PBEsol run on α-lithium metaaluminate (R-3m, rhombohedral), (11-20) surface plane, 8.5 Å thick film (remark: doubtful: it includes the strain energy of another functional's geometry) finished: surface energy σ = 2.2 J m⁻²
LDA run on rhombohedral GeSb2Te4 (GST-124) (R3m, rhombohedral), nanosheet, 1-layer slab (remark: doubtful) finished: ionisation energy = 5.4 eV
PBE run on TiRuNiGa (P4mm) finished: electronic density of states near the Fermi level (within about 0.2 eV) = 0.389 states/eV per atom
MACE-MPA-0 (machine-learned potential) run on Mg2Si (Fm-3m) finished: atomic volume = 21 Å^3/atom [observed: volume = 21.34 Å³/atom (diffraction)]
PET-OMat-S (machine-learned potential) run on tetragonal ordered FeS0.5Se0.5 (P4mm, tetragonal) (remark: doubtful: it includes the strain energy of another functional's geometry) finished: ΔHf = -0.4 eV atom⁻¹
PBEsol run on monoclinic ordered Ge0.6Si0.4 (Cm, monoclinic), B_Si center (next to 3 Ge and 1 Si), 25% B-doped finished: theoretical HOMO-LUMO energy gap ΔEHL = 0.000 eV
HSE06 run on 2H-tungsten disulphide (P6_3/mmc, hexagonal), nanosheet, 3L finished: theoretical Eg = 1.8 eV [observed: WS2 (P63/mmc): optical gap = 1.98 eV (nanostructure, 1 layer, room-temperature photoluminescence)]
optB88-vdW run on trigonal ordered In0.25Ga0.75S (P3m1, trigonal), Zn_In center, 1-in-4 replacement (remark: doubtful: it includes the strain energy of another functional's geometry) finished: energy of substitution = 0.5 eV
PBEsol run on rock-salt zirconium monocarbide (Fm-3m, cubic) finished: electronic density of states near the Fermi level (within about 0.2 eV) = 0.156 states/eV per atom, average electron speed at the Fermi level = 5.574 10⁵ m/s
PBEsol run on rhombohedral ordered Sn0.25Ge0.75 (R3m, rhombohedral), (11-20) surface plane, H-terminated 4.2 Å slab finished: ionisation energy = 4.9 eV
PBE run on trigonal HfMoC (P3m1, trigonal), neutral v_Hf center, calculated in a cell of 27 atoms finished: mean radial displacement of the defect's first coordination shell (positive outward) = 0.121 angstrom, largest host-atom relaxation distance = 0.124 angstrom
PBEsol run on trigonal ordered Ga0.5Al0.5As (P3m1, trigonal), (11-20) surface plane, 6.0 Å thick film finished: mean nearest-neighbour distance = 2.442 angstrom, height difference between the highest and lowest nuclei in the film = 4.460 angstrom, shortest interatomic distance = 2.416 angstrom
PBEsol run on tetragonal Fe4Co (I4/m, tetragonal) finished: net spin moment = 2.3 μ_B/atom
PBEsol+D3 run on AuAg2 (P-3m1), In substituting for Ag, 25% In finished: electronic density of states near the Fermi level (within about 0.4 eV) = 0.296 states/eV per atom
PBEsol run on orthorhombic TiNbSi4 (Amm2, orthorhombic) finished: ΔHf = -0.6 eV atom⁻¹
PBEsol run on triclinic SnGe4Si7 (P1, triclinic), Sb_Ge center (site 1 of 4), 1-in-8 replacement (remark: doubtful: it includes the strain energy of another functional's geometry) finished: energy of substitution = 0.8 eV
r2SCAN run on monoclinic ordered TiSi0.875Ge0.125 (C2/m, monoclinic), As_Si center (site 2 of 5), 1-in-14 replacement finished: electronic density of states near the Fermi level (within about 0.4 eV) = 0.532 states/eV per atom
PBEsol run on CaC2-type barium dioxide finished: ΔHf = -2.0 eV atom⁻¹ [observed: formation enthalpy = -151.9 kcal/mol (single crystal, 298 K)]
PBEsol run on SiGe2N4 (P21/m), (010) surface, 4.5 Å film finished: electron affinity (EA) = 5.5 eV
MS2 run on 2H-carborundum (P6_3mc, hexagonal) (remark: doubtful: it includes the strain energy of another functional's geometry) finished: ΔHf = -0.2 eV atom⁻¹ [observed: SiC (cubic, beta, F-43m): formation enthalpy = -0.338 eV/atom (298.15 K)]
PBEsol run on monoclinic Ga2AlInAs2Bi2 (Pm, monoclinic) finished: bulk modulus B0 = 51 GPa
PBEsol run on orthorhombic MoB4 (molybdenum tetraboride) (Immm, orthorhombic), C_B center, 1-in-20 replacement finished: electronic density of states near the Fermi level (within about 0.4 eV) = 0.118 states/eV per atom
LDA (VWN) run on tetragonal CoNi (P4/mmm, tetragonal), (110) surface plane, 3.5 Å thick film finished: theoretical Eg = 0.0 eV
PET-OMat-S (machine-learned potential) run on GaSe (gallium(II) selenide), Te_Se center in a sheet, 1-in-18 replacement finished: energy of substitution = 0.5 eV